First-principles data

Formula & Space group & Case & measured & Functional & Remark & Result \\
\hline
AlFe₂O₄ & R3m & - & - & r2SCAN meta-GGA & - & maximum site-projected spin moment 3.990 Bohr magnetons \\
Cs4K2Mn2O7 & P21/c & - & - & PBE+U & - & maximum site-projected spin moment 3.110 Bohr magnetons \\
NiMgO₂ & P3̄m1 & - & - & GGA-PBE & - & maximum site-projected spin moment 1.353 Bohr magnetons \\
Cr₄FeMgO₈ & Imm2 & +1.5% uniaxial strain along [100] & - & GGA-PBEsol & - & maximum site-projected spin moment 3.140 Bohr magnetons \\
CsCoB3F12 & Cm & - & - & r2SCAN meta-GGA & - & maximum site-projected spin moment 2.800 Bohr magnetons \\
manganese orthotellurate & R3̄ & -0.75% biaxial strain in the (11-20) plane & - & r2SCAN meta-GGA & not the ground state & maximum site-projected spin moment 4.538 Bohr magnetons; ΔE vs. the undeformed cell 1.048 meV per atom; mean in-plane stress σ∥ (positive = tensile) -1.619 GPa \\
Ti4MgZnS8 & F-43m & - & - & GGA-PBEsol & doubtful & maximum site-projected spin moment 0.013 Bohr magnetons; spin polarisation near the Fermi level 11.41 % \\
AgCrSe2 & R3m & -0.5% biaxial strain in the (0001) plane & unstrained AgCrSe2 (R3m): ordered moment = 2.55 μB (for Cr, powder neutron diffraction) & PBE0 & - & maximum site-projected spin moment 3.009 Bohr magnetons \\
rhombohedral BFO & R3c & +1.5% biaxial strain in the (0001) plane, other dimensions held & unstrained BiFeO3 (R3c): ordered moment = 3.75 μB (for Fe) & GGA-PBE & - & maximum site-projected spin moment 3.722 Bohr magnetons; ΔE vs. the undeformed cell 4.750 meV per atom; mean in-plane stress σ∥ (positive = tensile) 4.209 GPa \\
CaMn2Sb2 & P-3m1 & at 6 GPa & CaMn2Sb2 (P-3m1): ordered moment = 3.38 μB (for Mn, by neutron diffraction, on a powder, where another study found 2.8 μB) & DFT-LDA & - & maximum site-projected spin moment 3.505 Bohr magnetons \\
MnBa₃O₅ & I4/mcm & - & - & PBE+U & - & maximum site-projected spin moment 2.890 Bohr magnetons \\
V₅YRb₂O₁₅ & Cmmm & - & - & PBE+U & - & maximum site-projected spin moment 0.000 Bohr magnetons \\
manganese(II) sulfide & P6₃/mmc & on the lattice of MnSe & unstrained MnS (α, Fm-3m): ordered moment = 5 μB (for Mn, 4.2 K) & GGA-PBEsol & - & maximum site-projected spin moment 4.096 Bohr magnetons \\
hexagonal Gd2O3 & P-3m1 & - & - & GGA-PBE & - & maximum site-projected spin moment 6.884 Bohr magnetons \\
Sn₉Au₇Eu₄ & P4̄m2 & - & - & PBE+U & - & maximum site-projected spin moment 6.750 Bohr magnetons \\
VCrO₃ & R32 & +2% biaxial strain in the (0001) plane, other dimensions held & - & PBE+U & doubtful: the run may have ended in a false, metastable or unconverged electronic or spin state & maximum site-projected spin moment 2.859 Bohr magnetons \\
Mo₂ZrHfO₈ & P2/m & - & - & PW91 & - & maximum site-projected spin moment 1.799 Bohr magnetons \\
CuAl2O4 & Fd-3m & on the lattice of CuGa2O4 & - & HSE06 hybrid DFT & - & maximum site-projected spin moment 0.632 Bohr magnetons \\
Y3Fe5GeO14 & P3 & - & - & r2SCAN meta-GGA & - & maximum site-projected spin moment 4.040 Bohr magnetons \\
OsReV₂O₈ & P2₁/m & - & - & PBE+U & - & maximum site-projected spin moment 1.790 Bohr magnetons \\
VAsCl & Amm2 & -4.5% biaxial strain in the (100) plane & - & vdW-DF & doubtful & maximum site-projected spin moment 0.630 Bohr magnetons \\
MnCr₂Ag₆F₁₈ & P3̄m1 & - & - & PBE+U & - & maximum site-projected spin moment 3.040 Bohr magnetons \\
Cr₂Ca₂O₅ & Pbam & +2% biaxial strain in the (001) plane & - & HSE06 hybrid DFT & not the ground state & maximum site-projected spin moment 2.836 Bohr magnetons \\
RuV₂TiO₆ & R3 & - & - & r²SCAN+rVV10 & - & maximum site-projected spin moment 1.882 Bohr magnetons \\
TiNbHf₂O₈ & I4̄2m & - & - & r2SCAN meta-GGA & - & maximum site-projected spin moment 0.786 Bohr magnetons \\
La2Zn2CrO7 & P-421m & - & - & PBE+U & - & maximum site-projected spin moment 1.980 Bohr magnetons \\
W2CoAg & Pmmm & - & - & GGA-PBE & doubtful & maximum site-projected spin moment 0.676 Bohr magnetons \\
ferric bromide & R3̄ & +2.4% biaxial strain in the (0001) plane, other dimensions held & unstrained FeBr3 (R-3): ordered moment = 4.9 μB (single crystal, for Fe, 4.8 K, single-crystal neutron diffraction) & rVV10 & - & maximum site-projected spin moment 3.654 Bohr magnetons; ΔE vs. the undeformed cell 7.132 meV per atom; mean in-plane stress σ∥ (positive = tensile) 1.325 GPa \\
NiIrCa₃O₇ & I4mm & - & - & r2SCAN meta-GGA & - & maximum site-projected spin moment 0.990 Bohr magnetons \\
lanthanum orthoferrite & R3̄c & spins alternating (0001) planes & LaFeO3 (orthorhombic perovskite, Pnma): ordered moment = 4.6 μB (for Fe) & DFT-LDA & - & maximum site-projected spin moment 3.839 Bohr magnetons \\
VMnO₄ & Imma & - & - & PBE+U & - & maximum site-projected spin moment 3.820 Bohr magnetons \\
potassium hexachloromolybdate(IV) & Fm3̄m & +2.25% biaxial strain in the (111) plane & - & HSEsol & - & maximum site-projected spin moment 1.745 Bohr magnetons \\